Calculated properties

## WNi in R-3m
EAM (force field) results
lowest zone-centre optic mode frequency (negative when imaginary): 101.8 cm-1

## L12 PdFe3 in Pm-3m, spins ferromagnetic
GGA-PBE results
a-axis lattice constant: 3.727 angstrom
crystallographic density D_x: 8.784 g cm⁻³
mean distance to the closest neighbouring atom: 2.636 angstrom
lab value: PdFe3 (Pm-3m): a = 3.818 Å (diffraction)

## CaCH2O3Cl in C2/m, -1.5% biaxial strain in the (001) plane, other dimensions held
r²SCAN results
remark: doubtful
electron effective mass m*: 3.09 m_e

## ordered HgS0.5Se0.5 in P3m1, (0001) biaxial strain, ε = -2.4%
GGA-PBEsol results
lowest zone-centre optic mode frequency (negative when imaginary): 19.37 cm-1

## AlB2N3 in P6_3/mmc
r2SCAN+rVV10 results
theoretical band-gap energy: 2.9 eV

## rutile vanadium dioxide, AFM, alternating (101) planes
GGA-PBE results
cell volume per atom: 10 Å3/atom
lab value: VO2 (P42/mnm): volume = 9.77 Å³/atom (diffraction)

## Ti6AlBSb in P-6
GGA-PBE results
cell volume per atom: 16 Å3/atom

## Ta2Nb2C3Si in R3m, under uniaxial strain of +1.5% in the [0001] direction
LDA results
cell volume per atom: 12 Å3/atom

## TlAlCO in P63mc
r²SCAN results
cell volume per atom: 13 Å3/atom

## LiCa2Mg in Fm-3m, -1.5% biaxial strain in the (001) plane, other dimensions held
GGA-PBE results
mean distance to the closest neighbouring atom: 3.409 angstrom
smallest first-neighbour distance of lithium: 3.409 angstrom
longest center-to-vertex distance in the Li coordination polyhedron: 3.409 angstrom

## Pb2SSe, sheet, +2% biaxial strain in its plane
PET-MAD-S 1.6 (machine-learned potential) results
ΔE vs. the undeformed cell: 7.334 meV atom⁻¹
average in-plane stress (tensile positive): 1.203 N/m

## tetragonal LaOBiS2, uniaxial ε_[110] = +1.5%, ε_⊥ = 0
r2SCAN+rVV10 results
lowest zone-centre optic mode frequency (negative when imaginary): -105.8 cm-1